Calculations on trigonal RhPt2Sn2 (P-3m1) (using the RhPt2Ga2 cell parameters) with SevenNet-l3i5 (machine-learned potential) (remark: without LO-TO splitting) yield a highest-frequency Γ mode without LO–TO splitting of 270 cm^-1.

Calculations on tetragonal Sr2ZrTiN4 (P4mm) (using the Ba2ZrTiN4 cell parameters) with PBEsol (remark: without LO-TO splitting) yield a highest-frequency Γ mode without LO–TO splitting of 752 cm^-1.

In experiments on Ga2S3 (Cc) at ambient pressure, the highest zone-centre phonon is 411 cm⁻¹ (powder, infrared spectroscopy). Calculations on α′-gallium(III) sulfide (Cc) (under 8 GPa) with r²SCAN+D3(BJ)-ATM (remark: without LO-TO splitting) yield a highest-frequency Γ mode without LO–TO splitting of 435 cm^-1.

Calculations on monoclinic Sr2CaPbTe4 (P2/m) with PBEsol (remark: without LO-TO splitting) yield a highest-frequency Γ mode without LO–TO splitting of 175 cm^-1.